Computed values

orthorhombic YF3 by DFT (r2SCAN) -> volume per atom 12.0 A^3/atom; vs observed: volume = 11.95 Å³/atom (diffraction)
monoclinic Cs2Ag2Cu2TaVTe8 [P21] by r2SCAN+rVV10 -> volume per atom 32.7 A^3/atom
hexagonal HoMn6Ge6(10-10) surface [P6/mmm] by DFT (r2SCAN) -> surface energy 1.39 J/m²
TmCoH3 [Cmcm] by Boltzmann equation in r2SCAN -> relative coherence contribution to the lattice thermal conductivity at 300 K (BTE, r2SCAN) 1.00 %, lattice thermal conductivity anisotropy κ_max/κ_min at 300 K (r2SCAN) 1.6, mean phonon Γ/ω (r2SCAN, 300 K) 1.4 %
corundum-type Mg4Ta2O9 [P-3c1] by DFT (r2SCAN) -> lattice thermal conductivity κa at 300 K from r2SCAN BTE calculations 7.52 W/mK, κL along b at 300 K (r2SCAN, phonon BTE) 7.52 W/mK, κL along c at 300 K (r2SCAN-BTE) 8.43 W/mK, phonon MFP at 50% of cumulative κL at 300 K from the Boltzmann transport equation with r2SCAN 68.7 nm, directionally averaged lattice thermal conductivity κl at 300 K for a monoisotopic composition (Peierls–Boltzmann equation, r2SCAN) 7.90 W/mK, four-phonon contribution to the total scattering rate of heat-carrying phonons at 300 K (BTE, r2SCAN) 3.9 %
CrGeS3 [R-3] by r2SCAN+rVV10 -> E_form -0.69 eV atom⁻¹
tetragonal MgSiTeO6 [P42nm] by DFT (r2SCAN) -> E_form -2.10 eV atom⁻¹
monoclinic MoTe2 [C2/m] by r2SCAN+D4 -> volume per atom 26.4 A^3/atom; vs observed: MoTe2 (P63/mmc): volume = 24.96 Å³/atom (diffraction)
ScTe [Fm-3m] by r2SCAN+rVV10 -> B0 70 GPa
monoclinic CoNiAs4 [P21/c] by DFT (r2SCAN) -> E_form -0.28 eV atom⁻¹
Mg3Ti4N7 [C2/m] by DFT (r2SCAN) -> ρ_calc 4.45 g/cc, E_coh 5.72 eV atom⁻¹, density of states at the Fermi level 0.162 per eV per atom
orthorhombic YCoSn [Pnma] by DFT (r2SCAN) -> elastic shear modulus 51 GPa, modulus of elasticity 125 GPa
Y2(CN2)3 [C2/m] by hybrid DFT (HSE06) -> theoretical minimum direct band gap 3.77 eV
cubic MgAg2Sn(110) surface [Fm-3m] by DFT (r2SCAN) -> work function Φ 4.21 eV
rhombohedral Na4F [R-3m] by DFT (r2SCAN) -> line resistivity at 8 nm linewidth and 300 K (square cross-section, r2SCAN with any spin-orbit coupling correction) 12.1 μΩ cm, τ_Drude (300 K, r2SCAN, SOC-corrected where applicable) 52.1 fs, ρph(77 K) from Ziman's formula (r2SCAN, with any SOC correction) 0.76 μΩ cm, bare plasma frequency from the r2SCAN functional, after any correction for spin-orbit effects 4.66 eV, relative increase in electron-phonon resistivity with temperature at 300 K in r²SCAN (spin-orbit correction included, if any) 0.355 % per K, ρ_max/ρ_min over crystal directions 449.03
triclinic Rb3As4OCl6F7(1-10) surface [P1] by DFT (r2SCAN) -> surface energy 0.09 J/m²
K2Cu2(SeO3)3 [P21/c] by r2SCAN+U -> B0 55 GPa
rhombohedral WMo3Te8 [R3m] by r2SCAN+rVV10 -> E_form -0.25 eV atom⁻¹
triclinic Hf8O15(010) surface [P1] by DFT (r2SCAN) -> surface energy 1.39 J/m²
DyMg2Rh3 [P4/mmm] by DFT (r2SCAN) -> volume per atom 16.4 A^3/atom
tetragonal ZrTl3 [I4/mmm] by HSE06, intrinsic part, bands filled at 300 K -> spin Hall conductivity (HSE06) -295 ħ/e S/cm, SHC for spin along the spin-current direction (HSE06) 80 ħ/e S/cm
Pd5CuHg3 [P63/mcm] by DFT (r2SCAN) -> B0 137 GPa
beta-FeP4 [C2/c], (110) surface, no spin by DFT (r2SCAN) (remark: may be polar) -> surface energy 1.42 J/m²
tetragonal Ta8MoGa2Sn(210) surface [P42/mmc] by DFT (r2SCAN) -> surface energy 2.29 J/m²